formula	space group	case	method	remark	result	measured
NbTaAsP	#44	-	MACE-MPA-0 (machine-learned potential)	-	energy of formation -0.7 eV/atom	-
TiZrHfN3	#156	C_N center (next to 3 Ti and 3 Zr), substituted fraction x = 1/12	LAK	doubtful: it includes the strain energy of another functional's geometry	substitution energy 1.3 eV	-
MgSiAs2	#156	-	PET-OMat-S (machine-learned potential)	-	energy of formation -0.1 eV/atom	-
Fe	#69	at a (110) biaxial strain of -1.2%	DFT (LDA)	-	density of states within about 0.4 eV of the Fermi level 1.388 states/eV per atom; largest spin moment on one atom 1.265 μB	unstrained Fe (γ, Fm-3m): ordered moment 0.7 μB (for Fe, neutron diffraction)
PtBaSi3(100)	#107	4.4 Å thin film	DFT-PBEsol	-	work function 3.5 eV	-
half-Heusler CdLiAs(110)	-	8.9 Å thin film	PBEsol+D3(BJ)	doubtful: it includes the strain energy of another functional's geometry	surface energy 0.8 J/m2	-
Ti5CoIn2N2	I4/mmm	Zr substituting for Ti (site 2 of 2), 20% Zr	DFT-PBEsol	not the ground state	density of states within about 0.4 eV of the Fermi level 0.933 states/eV per atom; spin polarisation near the Fermi level -8.86 %; net spin moment of the cell 1.072 μB; largest spin moment on one atom 0.630 μB	-
SnSeS	#1	-	PBE+D3(BJ)	-	computed smallest direct gap 0.956 eV	-
6R-PbI2	R-3m	-	DFT-HSE06	-	computed smallest direct gap 2.925 eV	PbI2 (P-3m1): band gap 2.32 eV (298 K, direct)
Suzuki-type MgLi6Cl8	-	neutral Va_Cl center (5-fold site), 30-atom simulation cell	DFT-PBE	-	computed widest gap near the Fermi level 3.561 eV; computed gap between filled and empty levels 0.411 eV	-
SiSn(100)	#44	6.3 Å thick hydrogen-passivated film	revPBE+D3(BJ)	-	ionization energy 4.5 eV	-
TiNi4SiO8	#216	Sb_Ni center, substituted fraction x = 1/8	HSEsol	-	computed widest gap near the Fermi level 2.221 eV; computed gap between filled and empty levels 0.498 eV; net spin moment of the cell 13 μB; largest spin moment on one atom 1.686 μB	-
CoRh(11-20)	#187	5.2 Å thin film	DFT-PBEsol	-	net moment 1.4 μB/atom	-
NiCu3	-	slab cut parallel to the (111) plane, roughly 8 Å in thickness, outermost Cu sites occupied by Co	DFT-PBEsol	-	computed band gap 0.0 eV	-
scheelite-type WPbO4	-	-	DFT-r2SCAN	-	volume 15 Å³/atom	volume 14.91 Å³/atom (diffraction)
face-centered cubic Al(001)	-	4.0 Å thin film	DFT-PBE	-	work function 4.4 eV	work function 4.41 eV (fcc, (001) face)
Ga4P2AsSb	P3m1	-	DFT-PBE	doubtful	shear modulus (Hill average) 27.04 GPa; Young's modulus (Hill average) 70.66 GPa; elastic constant C11 94.78 GPa; elastic constant C12 60.62 GPa; elastic constant C13 24.56 GPa; elastic constant C33 139.0 GPa	-
HfZrS2Se2	P2/m	sheet, 2 layers	DFT (LDA)	-	computed smallest direct gap 0.443 eV	-
Cd3Zn2MgO6	#8	-	DFT-r2SCAN	-	hole mass (harmonic mean over directions) 0.504 m_e	-
face-centered cubic Mg	-	neutral Va_Mg center, 36-atom simulation cell	vdW-DF2	-	density of states within about 0.4 eV of the Fermi level 0.464 states/eV per atom	-
monoclinic Sc2O3	-	neutral Va_O center (site 4 of 5), 30-atom simulation cell	DFT-r2SCAN	-	computed widest gap near the Fermi level 2.491 eV; computed gap between filled and empty levels 1.269 eV	undoped Sc2O3 (Ia-3): band gap 5.9 eV (single crystal)
Hg3ZnCd6Se2Te8	#5	-	Stillinger-Weber (force field)	-	transverse speed of sound in a polycrystal 1.737 km/s; elastic Debye temperature 182.2 K	-
B2NP(11-20)	#160	5.8 Å thin film	DFT-PBEsol	-	ionization energy 5.4 eV	-
Hf2TiS6	C2/m	sheet, 1 layer	GLLB-SC	-	mean electron mass 0.60 m_e	-
BiSbSe2Te	-	two-dimensional (2D) nanosheet	HSE06@PBE	-	ionization energy 5.8 eV	-
Al8As7Sb	#5	Pb_Al center (site 2 of 4), substituted fraction x = 1/16	r²SCANh	-	computed widest gap near the Fermi level 0.886 eV; computed gap between filled and empty levels 0.360 eV; net spin moment of the cell 1 μB; largest spin moment on one atom 0.106 μB	-
FeSe	#129	two-dimensional (2D) nanosheet, 1 ML	DFT (LDA)	doubtful	work function 4.2 eV	FeSe (P4/nmm): work function 5.05 eV (on the (001) face, by laser photoemission, on a cleaved crystal)
PtSnSSe3	#156	-	r²SCAN+rVV10	-	density of states within about 0.4 eV of the Fermi level 0.139 states/eV per atom	-
InSb-I(110)	-	11.5 Å thin film	PET-OMat-S (machine-learned potential)	-	surface energy 0.3 J/m2	-
SnSi5	#119	-	PET-MAD-S 1.6 (machine-learned potential)	-	volume 22 Å³/atom	-
wurtzite HgTe(10-10)	-	4.0 Å thin film	DFT-PBE	-	computed smallest direct gap 0.977 eV	bulk HgTe (F-43m): band gap 0 eV (a semimetal, at an unstated temperature)
WMo3S6Se2	Cm	neutral S vacancy (site 5 of 6), 24-atom cell	PBE+D3(BJ)	-	mean outward shift of the defect site's first shell of neighbours -0.025 Å; largest shift of a host atom 0.051 Å	-